With PBEsol, we obtain for ordered Hf₀.₅Zr₀.₅O₂ (Pc) a volume of 11 Å³/atom.
Calculations on the (001) surface of PbGeO3 (C2/m) (6.7 Å film) with PBEsol yield a mean distance to the nearest neighbour of 1.954 Å, a distance between the film's outermost nuclei of 4.293 Å and a shortest distance between two atoms of 1.859 Å.
With r2SCAN+rVV10, we obtain for the (10-11) surface of TiO2 (P3121) (3.9 Å film) an electron affinity of 4.7 eV. In experiments on TiO2 (rutile, P42/mnm), the electron affinity is 4 eV.
Calculations on a neutral K vacancy (VK) in K₂TiF₆ (P-3) (27 atoms per supercell) with PBE yield a theoretical widest gap near the Fermi level of 4.820 eV and a theoretical gap between filled and empty levels of 0.000 eV.
With AM05, we obtain for a (111) film of Ni3Fe (about 8 Å thick, with Pd for the outermost Ni) a work function of 5.1 eV.
Calculations on NbVN₂ (P3m1) with PET-MAD-S 1.6 (machine-learned potential) yield a shear modulus (Hill average) of 38.02 GPa, a Young's modulus (Hill average) of 108.0 GPa, an elastic constant C11 of 274.6 GPa, an elastic constant C12 of 190.7 GPa, an elastic constant C13 of 192.3 GPa and an elastic constant C33 of 345.4 GPa.
With r2SCAN, we obtain for a (11-20)-oriented Al₄C₂Si surface (R-3m) (slab thickness = 8.9 Å) (remark: doubtful: it includes the strain energy of another functional's geometry) a surface energy of 1.2 J/m2.
With rev-vdW-DF2, we obtain for an ultrathin sheet of NbWS₄ (Cm) (2-layer-thick film) a theoretical band gap of 0.0 eV.
With PBE, we obtain for a (111)-oriented Ag₃Zn surface (Pm-3m) (slab thickness = 4.6 Å) a work function of 4.4 eV.
Calculations on a (010)-oriented SnSi₅ surface (Imm2) (17.8-Å-thick slab passivated with hydrogen) with PBE yield a theoretical smallest direct gap of 0.508 eV.
With PBEsol, we obtain for a neutral Na vacancy in NaYS2 (R-3m) (28-atom cell, from the pure elements) a formation energy of 3.6 eV.
With SevenNet-0 (machine-learned potential), we obtain for a neutral N vacancy (VN) in Ti₂AlN MAX phase (32-atom cell, chemical potentials of the pure elements) a formation energy of 4.4 eV.
Calculations on a neutral Zn vacancy (VZn) (site 1 of 3) in ordered Cd₀.₂₅Zn₀.₇₅O (P3m1) (32 atoms per supercell) with PBEsol (remark: doubtful: the moment doesn't fit the electron count, so bands are partly filled on this k-mesh) yield a theoretical widest gap near the Fermi level of 0.527 eV and a theoretical gap between filled and empty levels of 0.000 eV. As measured, Cd0.25Zn0.75O (alloy, P63mc) has a band gap of 2.46 eV (film, near-band-edge luminescence).
Calculations on the (111) surface of Mg2Pb (Fm-3m) (12.0 Å film) with PW91 yield a density of states within about 0.2 eV of the Fermi level of 0.079 states/eV per atom.
Calculations on a neutral Li vacancy (VLi) (site 1 of 2) in Li₂CuMoWO₈ (P1) (26-atom cell, chemical potentials of the pure elements) with PBE yield a formation energy of 4.4 eV.
Calculations on the (010) surface of TiGeO4 (Cmmm) (12.9 Å film) with r2SCAN yield an ionization potential of 8.2 eV.
With PET-OMat-S (machine-learned potential), we obtain for a neutral Sb vacancy in NiCuSb2 (P-3m1) (36-atom cell, from the pure elements) a formation energy of 1.4 eV.
Calculations on Ru-site Pd (PdRu) in Ru₂Pt (Immm) (substituted fraction x = 1/18) with PBE yield a lattice constant a of 2.730 Å, a lattice constant b of 3.837 Å, a lattice constant c of 8.268 Å, a mean distance from the doped site to its 12 nearest neighbours of 2.763 Å and a change in volume per atom of 0.302 %.
With PET-OMat-S (machine-learned potential), we obtain for a neutral Al vacancy (VAl) in TiNbRu₄Al₂ (R-3m) (32-atom cell, chemical potentials of the pure elements) a formation energy of 4.8 eV.
With MS2, we obtain for Cd substituting for Al in Al4Sb2AsP (P-42m) (1 in 16) (remark: doubtful: it includes the strain energy of another functional's geometry) a substitution energy of 1.3 eV.
Calculations on a (100)-oriented InGa₂N₃ surface (Cmc2₁) (slab thickness = 10.0 Å) with PBE yield a surface energy of 1.5 J/m2.
With HSE06, we obtain for a (110)-oriented SnTiO₄ surface (I4₁md) (slab thickness = 9.5 Å) a theoretical smallest direct gap of 3.864 eV.
Calculations on the (100) surface of Sc3AlN4 (I4/mmm) (4.4 Å film) with PBEsol yield an ionization potential of 3.5 eV.
With SevenNet-l3i5 (machine-learned potential), we obtain for In5Al2GaP3Sb5 (Pm) a volume of 30 Å³/atom.